Computed values

* tetragonal thallium indium selenide (101) surface (I4/mcm), t_film = 7.8 Å: PBEsol mean distance to the closest neighbouring atom 2.680 Å, distance between the top and bottom atomic planes of the slab 6.110 Å, shortest interatomic distance 2.436 Å
* GeBi2Te4 (R3m): rVV10 bulk modulus B0 34 GPa
* Ni3Sn4 (C2/m): LDA D(E) averaged from about 0.2 eV below to about 0.2 eV above EF 0.383 states/eV per atom
* Ta2W2Mo (110) surface (I4mm), t_film = 9.1 Å: PBE E_vac − EF 4.66 eV
* In3PAsSb (Cm): PET-MAD-S 1.6 (machine-learned potential) bulk modulus B0 54 GPa
* LaCu2Si2 (I4/mmm): PW91 D(E) averaged from about 0.4 eV below to about 0.4 eV above EF 0.273 states/eV per atom
* Al2InN3 (Cmc21): PBEsol mean atomic volume 12.0 Å^3/atom
* HfZr2TiO8 (Pm), substitutional Cl on the O site (site 6 of 8), sublattice concentration 1/16: PBEsol substitution energy 3.69 eV
* hcp Sr (P63/mmc), (10-10) surface, 3.6 Å film: PBEsol E_vac − EF 2.65 eV [experiment: Sr (Fm-3m): work function = 2.7403 eV (effective Richardson-Dushman value, from emission slope, thermionic emission)]
* Ga2Al2SnO8 (C2/m), neutral Al vacancy, 39-atom cell: r²SCAN+D3(BJ)-ATM net magnetic moment of the simulation cell (spin only) 3 μB, largest on-site spin moment 0.624 μB
* LaMnSi (P4/nmm): WC D(E) averaged from about 0.4 eV below to about 0.4 eV above EF 0.827 states/eV per atom, near-EF spin polarization -47.06 %, largest on-site spin moment 1.932 μB [experiment: ordered moment = 3.27 μB (powder, for Mn, 1.4 K, neutron diffraction)]
* Mg2GeHfO6 (R3), neutral Ge vacancy, 40-atom cell, from the pure elements: LDA (remark: doubtful: it includes the strain energy of another functional's geometry) E_form 11.58 eV
* Cu2Hf3Zr (Cm): r²SCAN D(E) averaged from about 0.4 eV below to about 0.4 eV above EF 0.868 states/eV per atom
* Al3PAsSb (Cm), neutral Sb vacancy, 36-atom cell, from the pure elements: PBE (remark: doubtful: it includes the strain energy of another functional's geometry) E_form 2.86 eV
* 3C-germanium carbide: PBE0 calculated VBM–CBM gap 3.29 eV
* LiSrSb (010) surface (Pnma), t_film = 4.7 Å: LDA IP 3.49 eV
* Pd3B (001) surface (Pnma), t_film = 12.1 Å: PBEsol D(E) averaged from about 0.2 eV below to about 0.2 eV above EF 0.397 states/eV per atom
* beta-FeP4 (C2/c), (001) surface, 19.2 Å film: LDA (remark: doubtful: it includes the strain energy of another functional's geometry) γ_surf 1.14 J m⁻²
* AgSn2 (Fm-3m), neutral Ag vacancy, 24-atom cell, Ag-rich growth conditions: PBEsol (remark: doubtful: it includes the strain energy of another functional's geometry) E_form 0.67 eV
* TlSe-type TlInS2 (I4/mcm), (100) surface, 11.6 Å film: r²SCAN γ_surf 0.22 J m⁻²
* Au2AgSn (P-6m2): LDA formation energy per atom -0.01 eV/atom
* Zr3CN2 (P-3m1), substitutional Ta on the Zr site (next to 3 C and 3 N), sublattice concentration 1/12: SevenNet-0 (machine-learned potential) substitution energy 0.86 eV
* α-lithium metaaluminate (11-20) surface (R-3m), t_film = 12.7 Å: rigid-ion Morse (force field) γ_surf 2.65 J m⁻²
* C15 CaNi2 (Fd-3m), neutral Ni vacancy, 24-atom cell, Ca-rich: PET-MAD-S 1.6 (machine-learned potential) E_form 1.30 eV
* Ge3C2 (Cm): LDA D(E) averaged from about 0.4 eV below to about 0.4 eV above EF 0.106 states/eV per atom
* Y2Sc2In2GaN7 (Imm2): HSEsol (remark: doubtful: it includes the strain energy of another functional's geometry) mixing energy relative to Y2Sc2In3N7 and Y2Sc2Ga3N7 in the Imm2 structure 21.20 meV per atom
* TiMnZnPb (Pmm2): PBE (remark: doubtful) Fermi velocity averaged over the Fermi surface 2.471 10⁵ m/s
* CoNiAl2 (P4/mmm): PBEsol formation energy per atom -0.64 eV/atom
* Pb5S3Se2 (Imm2), (100) surface, 4.3 Å film: PBE IP 4.75 eV
* hexagonal gallium(III) phosphide: r²SCAN (remark: doubtful: it includes the strain energy of another functional's geometry) formation energy per atom -0.49 eV/atom [experiment: GaP (sphalerite, F-43m): formation enthalpy = -24.8 kcal/mol (298 K, from cell with red phosphorus, emf)]
* NaSrIn3P4 (P-43m): PBE0 calculated largest energy gap near the Fermi level 1.477 eV, calculated HOMO-LUMO gap 1.477 eV
* GaAlSbAs (Pm): LDA mixing energy relative to GaAlSb2 and GaAlAs2 in the R3m structure 30.15 meV per atom